Calculated properties

Compound & Symmetry & Functional & Volume [Å³ per atom] & experiment \\
\hline
SbSc2 & P4/nmm & r2SCAN+rVV10 & 23.0 & volume 23.09 Å³/atom (293 K, diffraction) \\